{"compound": "monoclinic Ga₄Al₄P₃As₅", "space_group": "Pm, monoclinic", "system": "uniaxial strain ε = -1.6% along [010]", "method": "PBEsol", "remark": "doubtful", "conduction-band effective mass [m_e]": 0.15}
{"compound": "rhombohedral Al₅P₂As₃", "space_group": "R3m, rhombohedral", "method": "r2SCAN+D3(BJ)", "directional harmonic mean hole mass ⟨1/mh*⟩⁻¹ [m_e]": 0.344}
{"compound": "rhombohedral BaPbH₆", "space_group": "R3̄m, rhombohedral", "system": "under 4 GPa", "method": "WC", "calculated band gap [eV]": 0.00}
{"compound": "monoclinic SnSi₇C₈", "space_group": "Cm, monoclinic", "system": "+1.5% shear, axes [001] and [010]", "method": "PBEsol", "conduction-band effective mass [m_e]": 0.35}
{"compound": "Hg3Zn3SeTe5", "space_group": "P3m1", "system": "+1.5% biaxial strain in the (0001) plane, other dimensions held", "method": "WC", "remark": "doubtful: the gap is so narrow that the bands may be crossed or inverted", "calculated band gap [eV]": 0.14}
{"compound": "cubic Sr₂InTaO₆", "space_group": "Fm3̄m, cubic", "method": "SevenNet-0+D3(BJ) (machine-learned potential)", "E_f [eV per atom]": -2.77}
{"compound": "Ni3Bi2PtO8", "space_group": "P-1", "method": "r2SCAN", "net magnetization [μB/atom]": 0.14}
{"compound": "tetragonal Rb₂CaZnF₆", "space_group": "P4/mmm, tetragonal", "system": "keeping the K₂CaZnF₆ lattice", "method": "HSE06@PBE", "calculated minimum direct energy gap [eV]": 8.244}
{"compound": "rhombohedral AlCu", "space_group": "R3̄m, rhombohedral", "method": "LDA", "lowest ω_opt(Γ) (< 0 if imaginary) [cm-1]": 185.8}
{"compound": "trigonal Na₂SO", "space_group": "P31m, trigonal", "method": "PBE+D3(BJ)", "directional harmonic mean hole mass ⟨1/mh*⟩⁻¹ [m_e]": 2.881}
{"compound": "hexagonal niobium(IV) selenide (NbSe₂)", "space_group": "P6₃/mmc, hexagonal", "method": "LDA", "volume per atom [Å³/atom]": 20.3, "measured": "volume 21.44 Å³/atom (diffraction)"}
{"compound": "rhombohedral Pt₄Pd", "space_group": "R3̄m, rhombohedral", "method": "EAM (force field)", "Voigt–Reuss–Hill shear modulus [GPa]": 63.38, "Young's modulus (Voigt–Reuss–Hill average) [GPa]": 176.6, "elastic stiffness constant C11 [GPa]": 373.4, "elastic stiffness constant C12 [GPa]": 234.9, "elastic stiffness constant C13 [GPa]": 221.3, "elastic stiffness constant C33 [GPa]": 369.9}
{"compound": "orthorhombic Ir₇Pt", "space_group": "Cmmm, orthorhombic", "system": "(010) biaxial strain, ε = +2.4%", "method": "GFN1-xTB (tight binding)", "volume per atom [Å³/atom]": 16.0}
{"compound": "tetragonal Fe₃Co₂Pt", "space_group": "P4/mmm, tetragonal", "system": "(001) biaxial strain, ε = -1.5%", "method": "MACE-MPA-0 (machine-learned potential)", "strain-induced change in total energy [meV per atom]": 0.946, "⟨σ∥⟩ (tension positive) [GPa]": -0.812}
{"compound": "orthorhombic CoNiSnO₄", "space_group": "Imma, orthorhombic", "method": "PBE+U", "calculated gap between occupied and unoccupied bands at the sampled k-points (may overestimate the band gap, reported as 0 below 0.1 eV) [eV]": 1.05}
{"compound": "hexagonal TaNbN₂", "space_group": "P6̄, hexagonal", "system": "(0001) biaxial strain, ε = -0.8%", "method": "PET-OMat-S (machine-learned potential)", "volume per atom [Å³/atom]": 11.6}
{"compound": "hexagonal mercury(II) sulfide (HgS)", "space_group": "P6₃mc, hexagonal", "system": "(0001) biaxial strain, ε = +1.5%", "method": "B3PW91", "calculated band gap [eV]": 0.00, "measured": "unstrained HgS (hexagonal, P3121): band gap 2.0 eV (300 K)"}
{"compound": "Na2TaNbO6", "space_group": "Fm-3m", "method": "PBE", "lowest ω_opt(Γ) (< 0 if imaginary) [cm-1]": -128.7, "average ε∞": 5.678}
{"compound": "Bi5SbSeTe8", "system": "sheet, +0.75% uniaxial strain along a shortest lattice vector", "method": "PBEsol", "in-plane transverse strain [%]": -0.192}
{"compound": "monoclinic ZrTiN₂", "space_group": "P2/m, monoclinic", "method": "optB86b-vdW", "density of states within about 0.4 eV of the Fermi energy [states/eV per atom]": 0.381}
{"compound": "hexagonal tungsten mononitride (WN)", "space_group": "P6₃/mmc, hexagonal", "system": "under 8 GPa", "method": "SevenNet-0 (machine-learned potential)", "enthalpy difference with respect to the WC-type structure [meV per atom]": -57.09}
{"compound": "fluorite-type SiO2", "space_group": "Fm-3m", "method": "HSE06", "calculated band gap [eV]": 3.59, "measured": "SiO2 (amorphous, fused silica): band gap 8.9 eV"}
{"compound": "tetragonal BaSrZr₂O₆", "space_group": "I4̄2m, tetragonal", "method": "rigid-ion Morse (force field)", "lowest ω_opt(Γ) (< 0 if imaginary) [cm-1]": 29.16}
{"compound": "rhombohedral Cd₆Se₅Te", "space_group": "R3, rhombohedral", "method": "bond-order (force field)", "lowest ω_opt(Γ) (< 0 if imaginary) [cm-1]": 47.70}